{"formula": "SiSb4Te7", "sg": "P-3m1", "xc": "DFT-HSE06", "calculated band gap Eg [eV]": 0.55}
{"formula": "tetragonal Ti2RuNiAs2", "sg": "I-42d, tetragonal", "xc": "TASK", "calculated band gap Eg [eV]": 0.62}
{"formula": "orthorhombic Al6P4SbAs", "sg": "C222, orthorhombic", "xc": "rSCAN", "calculated band gap Eg [eV]": 1.48}
{"formula": "trigonal LaSnSbO6", "sg": "P-31m, trigonal", "xc": "TM", "calculated band gap Eg [eV]": 2.17}
{"formula": "CaZnSiGeN4", "sg": "I-4", "case": "+2% biaxial strain in the (001) plane, other dimensions held", "xc": "GLLB-SC", "calculated band gap Eg [eV]": 3.43}
{"formula": "rhombohedral Al7P5As2", "sg": "R3m, rhombohedral", "xc": "r2SCAN0", "calculated band gap Eg [eV]": 2.81}
{"formula": "tetragonal Li4RhO4", "sg": "I4/m, tetragonal", "xc": "PBEsol+SOC", "calculated band gap Eg [eV]": 0.00}
{"formula": "monoclinic Cs2CoSeSF", "sg": "Cm, monoclinic", "xc": "SCAN0", "calculated band gap Eg [eV]": 2.92}
{"formula": "rhombohedral Cu6Ga", "sg": "R-3m, rhombohedral", "xc": "BEEF-vdW", "calculated band gap Eg [eV]": 0.00}
{"formula": "KTaO3", "sg": "Cmmm", "xc": "EV93", "calculated band gap Eg [eV]": 2.52, "measured": "KTaO3 (Pm-3m): band gap 3.6 eV (n-type)"}
{"formula": "CTe2", "sg": "Pbcn", "xc": "rVV10", "calculated band gap Eg [eV]": 0.55}
{"formula": "Sc6Zn4CdSi", "sg": "Cmmm", "xc": "DFT-PBEsol", "calculated band gap Eg [eV]": 0.00}
{"formula": "tetragonal La2Hf2O5Se2", "sg": "I4/mmm, tetragonal", "xc": "DFT-r2SCAN", "calculated band gap Eg [eV]": 2.28}
{"formula": "tetragonal ordered TiTa0.5Nb0.5Co6", "sg": "P4/mmm, tetragonal", "xc": "DFT-HSE06", "calculated band gap Eg [eV]": 0.00}
{"formula": "BaAgZn6", "sg": "P4/mmm", "xc": "SOGGA11", "calculated band gap Eg [eV]": 0.00}
{"formula": "triclinic Nb3VAu2", "sg": "P-1, triclinic", "xc": "DFT-HSE06", "calculated band gap Eg [eV]": 0.00}
{"formula": "monoclinic CdHg2S2Se", "sg": "C2, monoclinic", "xc": "B3LYP", "calculated band gap Eg [eV]": 2.06}
{"formula": "tetragonal WRh2Al", "sg": "P4/mmm, tetragonal", "case": "(100)-plane biaxial strain: -2%", "xc": "DFT-HSE06", "calculated band gap Eg [eV]": 0.00}
{"formula": "monoclinic niobium diarsenide", "sg": "C2/m, monoclinic", "case": "(001)-plane biaxial strain: +1.2%", "xc": "PBE0", "remark": "doubtful", "calculated band gap Eg [eV]": 0.49, "measured": "unstrained NbAs2 (C2/m): band gap 0 eV (a metal, no gap)"}
{"formula": "monoclinic Ag2Co2TeO6", "sg": "C2/m, monoclinic", "xc": "OFR2", "calculated band gap Eg [eV]": 0.18}
{"formula": "WMo3S4Te4", "sg": "P-6m2", "case": "+0.75% shear strain between [11-20] and [1-100]", "xc": "BEEF-vdW", "calculated band gap Eg [eV]": 0.00}
{"formula": "trigonal Ta3ZrW2C3", "sg": "P3m1, trigonal", "xc": "DFT-HSE06", "calculated band gap Eg [eV]": 0.00}
{"formula": "monoclinic IrGe", "sg": "P2_1/c, monoclinic", "case": "at the lattice parameters of IrSi", "xc": "DFT-r2SCAN", "calculated band gap Eg [eV]": 0.00, "measured": "unstrained IrGe (Pnma): band gap 0 eV (a metal, no gap)"}
{"formula": "tetragonal BaFeMnP2", "sg": "I-4m2, tetragonal", "xc": "DFT-HSE06", "calculated band gap Eg [eV]": 0.00}
{"formula": "tetragonal ordered CaHf0.5Ti0.5O3", "sg": "I4/m, tetragonal", "case": "external pressure of 3 GPa", "xc": "DFT-r2SCAN", "calculated band gap Eg [eV]": 3.48}
{"formula": "In2MoO6", "sg": "I-42m", "xc": "DFT-HSE06", "calculated band gap Eg [eV]": 3.54}
{"formula": "Zn7S3Se4", "sg": "Imm2", "case": "-0.5% biaxial strain in the (001) plane", "xc": "DFT-r2SCAN", "calculated band gap Eg [eV]": 1.97}
{"formula": "Cs5AuO2Te", "sg": "P4/mmm", "case": "+1.5% uniaxial strain along [001], other dimensions held", "xc": "ωB97X", "calculated band gap Eg [eV]": 6.21}
{"formula": "tetragonal Al4PBiSb2", "sg": "I-42m, tetragonal", "xc": "DD-r2SCANH", "calculated band gap Eg [eV]": 1.29}
{"formula": "VAl8", "sg": "I4/mmm", "xc": "DFT-HSE06", "calculated band gap Eg [eV]": 0.00}
{"formula": "monoclinic ordered Mo0.75W0.25O3", "sg": "Cm, monoclinic", "case": "(001)-plane biaxial strain: +1%", "xc": "DFT-HSE06", "calculated band gap Eg [eV]": 3.15}
{"formula": "tetragonal BeCu2SiS4", "sg": "I-4, tetragonal", "xc": "DFT-r2SCAN", "calculated band gap Eg [eV]": 2.16}